PBEsol gives NiCu5 [C2/m, #12] a mean atomic volume of 11.1 Å3/atom.
GFN1-xTB (tight binding) predicts that α-Si3N4 has a mean atomic volume of 11.4 Å3/atom. Experiment gives it a volume of 10.49 Å³/atom (diffraction).
PBEsol predicts that Fe2GaN3 [Imm2, #44] (-1.2% biaxial strain in the (100) plane) has a mean atomic volume of 9.9 Å3/atom.
EAM (force field) gives Fe2PtNi9 [Cmmm] a mean atomic volume of 11.1 Å3/atom.
revPBE gives Ni3Te2 [P21/m] (+0.5% biaxial strain in the (001) plane) a mean atomic volume of 18.0 Å3/atom. Experimentally, unstrained Ni3Te2 (P21/m) has a volume of 17.41 Å³/atom (diffraction).
PET-OMAD-S (machine-learned potential) predicts that InGaAlAs3 [Imm2] has a mean atomic volume of 24.5 Å3/atom.
GFN1-xTB (tight binding) gives karrooite (MgTi2O5) [Cmcm] (+1.5% biaxial strain in the (001) plane) a mean atomic volume of 10.1 Å3/atom. Experiment gives unstrained MgTi2O5 (Cmcm) a volume of 11.37 Å³/atom (diffraction).
PBE gives ordered Mg2Ge0.5Si0.5O4 [F-43m, #216] a mean atomic volume of 10.2 Å3/atom.
PBE predicts that Ba3Ti2ZrO9 [Cmmm, #65] has a mean atomic volume of 13.7 Å3/atom.
r²SCAN gives TeSe3 [P4/mmm] a mean atomic volume of 24.9 Å3/atom.
SevenNet-0 (machine-learned potential) gives InAgSn2O6 [I-42m, #121] a mean atomic volume of 12.9 Å3/atom.
PBE gives LaCoAl4 [Pmma, #51] a mean atomic volume of 18.3 Å3/atom. In experiments on LaCoAl4 (Pmma), the volume is 18.40 Å³/atom (diffraction).